Formula	Space group	System	Functional	Remark	Calculated VBM–CBM gap [eV]	observed
Cs2PbSnI6	P4/m, No. 83	-	GW (G0W0@PBE)	-	1.31	CsPb0.5Sn0.5I3 (alloy, Pnma): band gap 1.34 eV (film, optical absorption)
NiCoSi4	P4/mmm, No. 123	-	BLYP	-	0.00	-
TiVO4	I-4m2, No. 119	-1.2% biaxial strain parallel to (110)	PBEsol	-	0.00	-
Y2GeSiO7	Cm, No. 8	-1.5% strain along [001], no Poisson relaxation	HSE06@PBE	-	6.21	-
Ge3Si2C	P3m1	-0.5% biaxial strain in the (0001) plane	AM05	-	0.00	-
cubic GeTe	Fm-3m	-	PBE	-	0.35	GeTe (amorphous): optical gap 0.7 eV (298 K, Tauc gap)
Ag3Pt	Pm-3m, No. 221	+0.75% biaxial strain parallel to (001)	r2SCAN	-	0.00	-
MoSSe	P-6m2, No. 187	under +4.5% shear between [11-20] and [1-100]	HSE06@PBE	-	1.22	MoSSe (P3m1): band gap 1.96 eV (film, 1 layer, 13 K, scanning tunnelling spectroscopy)
ZrSnS2Se2	C2, No. 5	+3% strain along [010], no Poisson relaxation	PBE0@PBE	-	2.70	-
LaScBr4Cl2	Pm, No. 6	+0.75% strain applied along the [001] axis	SCAN	-	2.79	-
Pb2AlBiO6	Fm-3m, No. 225	-	HSE06@PBE	-	1.69	-
Hg2B2O5	P-1, No. 2	-	PBEsol	doubtful: it relaxed to a cell whose proportions differ from the given one's by over 8%	2.33	-
TaMo2ReS8	Pmm2, No. 25	+2% biaxial strain parallel to (010)	HSE06@PBE	-	0.96	-
Hf4CN3	C2/m, No. 12	-	PBE	-	0.00	-
CrTaO4	I41md	no spin	PBE	-	0.00	CrTaO4 (alloy, P42/mnm): band gap 2.82 eV (UV-vis diffuse reflectance)
B2 IrTi	-	-	LDA (VWN)	-	0.00	IrTi (phase not stated): band gap 0 eV (a metal, no gap)